Calculated properties

Compound & Symmetry & Theory & Remark & Result & measured \\
\hline
CeFeCoNi3 & P-6m2 & r²SCAN & - & largest atomic moment 2.84 μB; magnetisation 0.62 T; size of the spin polarisation at Fermi level 72 % & - \\
CrGeS3 & R-3 & r²SCAN+rVV10 & - & largest atomic moment 2.75 μB; magnetisation 0.00 T; lead of parallel spins over the best other order -4 meV per magnetic atom & - \\
FeGa$_{2}$Al & P4$_{2}$/mnm, no. 136 & r²SCAN & - & largest atomic moment 0.59 μB; magnetisation 0.00 T; lead of parallel spins over the best other order -2 meV per magnetic atom & - \\
TaO$_{2}$ (tantalum dioxide) & Pca2$_{1}$, no. 29 & r²SCAN & the magnetic order is undecided & largest atomic moment 0.33 μB; magnetisation 0.00 T; size of the spin polarisation at Fermi level 0.00 % & - \\
CsK$_{4}$Ba & P-3m1, no. 164 & r²SCAN & - & largest atomic moment 0.13 μB; magnetisation 0.00 T; size of the spin polarisation at Fermi level 0.00 % & - \\
NaMnAs & P4/nmm & r²SCAN & - & largest atomic moment 3.96 μB; magnetisation 0.00 T; lead of parallel spins over the best other order -461 meV per magnetic atom & ordered moment = 4.01 μB (powder, for Mn, 14 K, neutron diffraction) \\
NaNiO$_{2}$ (sodium nickel oxide) & C2/m, no. 12 & r²SCAN+U & the magnetic order is undecided & largest atomic moment 0.98 μB; magnetisation 0.10 T; lead of parallel spins over the best other order -38 meV per magnetic atom & NaNiO2 (monoclinic Jahn-Teller distorted layered structure, C2/m): ordered moment = 1 μB (powder, for Ni, neutron diffraction) \\
MnPtO$_{4}$ & Fdd2, no. 43 & r²SCAN+U & - & largest atomic moment 2.64 μB; magnetisation 0.00 T; lead of parallel spins over the best other order -1.3 meV per magnetic atom & - \\
RhO2 & I4/m & GGA-PBEsol & the magnetic order is undecided & largest atomic moment 0.20 μB; magnetisation 0.00 T; size of the spin polarisation at Fermi level 0.00 %; lead of parallel spins over the best other order -4 meV per magnetic atom & - \\
Sc$_{7}$MoN$_{8}$ & P4/mmm, no. 123 & GGA-PBEsol & - & largest atomic moment 0.27 μB; magnetisation 0.00 T; size of the spin polarisation at Fermi level 0.00 %; lead of parallel spins over the best other order -22 meV per magnetic atom & - \\
MnHg2In4Pb2 & P2/m & r²SCAN & - & largest atomic moment 3.84 μB; magnetisation 0.00 T; size of the spin polarisation at Fermi level 0.00 %; lead of parallel spins over the best other order -13 meV per magnetic atom & - \\
MnCu$_{7}$ & C2/m, no. 12 & r²SCAN & - & largest atomic moment 3.85 μB; magnetisation 0.00 T; size of the spin polarisation at Fermi level 0.00 %; lead of parallel spins over the best other order -23 meV per magnetic atom & - \\
Ba$_{3}$AlO$_{4}$ & I4/mcm, no. 140 & r²SCAN & the magnetic order is undecided & largest atomic moment 0.05 μB; magnetisation 0.06 T; size of the spin polarisation at Fermi level 20 % & - \\
ErCoGa & Pnma & r²SCAN & 4f moments left out & largest atomic moment 1.38 μB; magnetisation 0.00 T; size of the spin polarisation at Fermi level 0.00 %; lead of parallel spins over the best other order -87 meV per magnetic atom & - \\
6R-tantalum disulfide & - & r²SCAN+rVV10 & the magnetic order is undecided & largest atomic moment 0.06 μB; magnetisation 0.00 T; size of the spin polarisation at Fermi level 0.00 % & - \\
SrIr2Sb2 & P4/nmm & r²SCAN & the magnetic order is undecided & largest atomic moment 0.27 μB; magnetisation 0.03 T; size of the spin polarisation at Fermi level 24 %; lead of parallel spins over the best other order 0.0 meV per magnetic atom & - \\
CuPdO$_{2}$ & Pmmm, no. 47 & r²SCAN & - & largest atomic moment 0.51 μB; magnetisation 0.00 T; size of the spin polarisation at Fermi level 0.00 %; lead of parallel spins over the best other order -32 meV per magnetic atom & - \\
NbMoO$_{4}$ & I4$_{1}$md, no. 109 & r²SCANh & - & largest atomic moment 1.54 μB; magnetisation 0.00 T; lead of parallel spins over the best other order -26 meV per magnetic atom & - \\
ZnNi$_{4}$O$_{6}$ & Cmcm, no. 63 & r²SCAN & - & largest atomic moment 1.59 μB; magnetisation 0.00 T; size of the spin polarisation at Fermi level 0.00 %; lead of parallel spins over the best other order -55 meV per magnetic atom & - \\
Sr2HfNbO6 & P21/c & r²SCAN+rVV10 & - & largest atomic moment 0.31 μB; magnetisation 0.00 T; size of the spin polarisation at Fermi level 0.00 %; lead of parallel spins over the best other order -9 meV per magnetic atom & - \\
SnMoO4 & Cmmm & r²SCAN & the magnetic order is undecided & largest atomic moment 1.16 μB; magnetisation 0.33 T; lead of parallel spins over the best other order 5 meV per magnetic atom & - \\
MgNbO$_{3}$ & R-3, no. 148 & r²SCAN & - & largest atomic moment 0.40 μB; magnetisation 0.00 T; lead of parallel spins over the best other order -15 meV per magnetic atom & - \\
α-sodium ferrite & - & r²SCAN+U & - & largest atomic moment 4.03 μB; magnetisation 0.00 T; lead of parallel spins over the best other order -1 meV per magnetic atom & saturation moment per atom = 1.25 μB (in a saturating field, pulsed-field magnetization to 25 T); NaFeO2 (β, Pna21): ordered moment = 4.2 μB (for Fe, 290 K) \\
Cu$_{2}$SiF$_{8}$ & C2/m, no. 12 & r²SCAN+U+rVV10 & - & largest atomic moment 0.80 μB; magnetisation 0.00 T; lead of parallel spins over the best other order -1 meV per magnetic atom & - \\